According to HSE06 hybrid DFT, fluorite-type PtSn2 (Fm-3m) (+1.5% biaxial strain in the (111) plane) has an atomic volume of 22.9 A^3/atom. When unstrained PtSn2 (Fm-3m) is measured, the volume is 22.19 Å³/atom (diffraction).
According to PET-OMat-S (machine-learned potential), CaCoPdGe2 (I-4m2) has an atomic volume of 17.9 A^3/atom.
According to r2SCAN meta-GGA, ordered CaAuGa1.5Al0.5 (Cm) has an atomic volume of 19.6 A^3/atom.
At the r2SCAN meta-GGA level, SrCu2O2 (I41/amd) shows an atomic volume of 14.7 A^3/atom.